Calculated properties

With hybrid DFT (HSE06), we obtain for MgHg2ZnSe4 (I-42m) a theoretical band gap of 1.23 eV. Calculations on KNaLi2Mg2Si2S8 (Pca21) with r2SCAN+rVV10 yield a theoretical band gap of 4.08 eV. Calculations on red mercury diiodide (start: r²SCAN) with GW (G0W0 from r2SCAN) yield a theoretical band gap of 2.48 eV. Experiment gives it a band gap of 2.1 eV (tetragonal (red), single crystal). With hybrid DFT (HSE06), we obtain for Cd2TaNbO6 (P3) a theoretical band gap of 2.94 eV. Calculations on Tl6Ti2O6S (C2/m) with G0W0 with spin-orbit coupling yield a theoretical band gap of 2.35 eV. Calculations on TiTaO3N (P2_1) with DFT (r2SCAN) yield a theoretical band gap of 2.56 eV. With hybrid DFT (HSE06), we obtain for CsCl-type calcium monotelluride a theoretical band gap of 0.37 eV. As measured, CaTe (Fm-3m) has an optical gap of 4.1 eV. With hybrid DFT (HSE06), we obtain for TmScRh2Te2 (P-4m2) (remark: 4f levels left out) a theoretical band gap of 0.80 eV.